## Li2FeOSe (space group I4/mmm, No. 139)
r2SCAN results
calculated band gap: 1.34 eV

## Li4CoMn3O8 (space group C2/m)
r2SCAN+U results
calculated band gap: 0.72 eV

## Sr2ScOsO6 (space group P2_1/m, No. 11)
r2SCAN results
calculated band gap: 1.24 eV

## TlCu2InSe4 (space group I-4, No. 82)
HSE06 results
calculated band gap: 0.18 eV

## Li3BiF6 (space group P6_3/m, No. 176)
HSEsol results
calculated band gap: 5.99 eV

## Tl2ZnF4 (space group I4/mmm, No. 139)
r2SCAN results
calculated band gap: 3.99 eV

## copper(I) iodide (CuI) (space group P3m1, No. 156)
r2SCAN+D3 results
calculated band gap: 2.15 eV
expt.: CuI (F-43m): band gap = 2.95 eV (298 K)

## strontium chromate (SrCrO4) (space group P6_222, No. 180)
r2SCAN+U results
calculated band gap: 2.98 eV
expt.: SrCrO4 (P21/c): band gap = 2.44 eV (powder, UV-visible diffuse reflectance)

## Hg3TeS2 (space group C2)
HSE06 results
calculated band gap: 1.38 eV

## K2AgPdF5 (space group P4/mmm, No. 123)
HSE06 results
calculated band gap: 1.72 eV

## WAsTe (space group R-3m, No. 166)
r2SCAN+rVV10 results
calculated band gap: 0.69 eV

## SrAl2Se4 (space group I422, No. 97)
HSEsol results
calculated band gap: 3.99 eV

## BaSi3P4S (space group I2_12_12_1, No. 24)
r2SCAN+rVV10 results
calculated band gap: 0.37 eV

## SrAg2SiS4 (space group I-42m)
r2SCAN results
calculated band gap: 1.16 eV
expt.: band gap = 2.08 eV (tetragonal Ag2BaGeS4 type, powder, diffuse reflectance)

## Na4FeO3 (space group Pmmn, No. 59)
r2SCAN results
calculated band gap: 1.13 eV

## monoclinic NdO(OH)
r2SCAN results
remark: 4f levels left out
calculated band gap: 4.39 eV

## ordered Na0.4Li0.6N3 (space group C2/m, No. 12)
HSE06 results
calculated band gap: 5.08 eV

## MoSi2-type Au2Al
r2SCAN results
calculated band gap: 0.00 eV
expt.: Au2Al (phase not stated): band gap = 0 eV (metallic, no gap)

## rubidium cadmium bromide (RbCdBr3) (space group P6_3/mmc, No. 194)
HSE06 results
calculated band gap: 4.01 eV

## K2HgPdF6 (space group Fm-3m, No. 225)
HSE06 results
calculated band gap: 2.37 eV

## alpha-zirconium diiodide (space group P2_1/m, No. 11)
HSE06 results
calculated band gap: 0.65 eV
expt.: band gap = 0.1 eV (α (β-MoTe2 type), approximate, electrical)

## CsHg4BrCl4 (space group C2/m, No. 12)
HSE06 results
calculated band gap: 3.41 eV

## ordered Hf0.75Zr0.25O2 (space group P1, No. 1)
HSE06 results
calculated band gap: 5.81 eV

## TaSiICl7 (space group P1, No. 1)
r2SCAN+rVV10 results
calculated band gap: 1.31 eV

## NaTlO2 (space group R-3m, No. 166)
r2SCAN+rVV10 results
calculated band gap: 1.05 eV

## RbF (space group I41md)
HSE06 results
calculated band gap: 7.65 eV
expt.: RbF (Fm-3m): band gap = 10.3 eV

## Co2S3 (space group R-3c)
HSE06 results
calculated band gap: 0.74 eV

## IrPSe (space group Pbca, No. 61)
HSE06+D3 results
calculated band gap: 2.29 eV

## ordered PbMg0.5Cd0.5O3 (space group R3, No. 146)
HSE06 results
calculated band gap: 1.75 eV

## NiPtTe3 (space group R-3m)
r2SCAN+rVV10 results
calculated band gap: 0.00 eV

## BaAu2 (space group Fm-3m, No. 225)
HSE06 results
calculated band gap: 0.00 eV

## PaTaO5 (space group Pma2, No. 28)
r2SCAN results
calculated band gap: 2.89 eV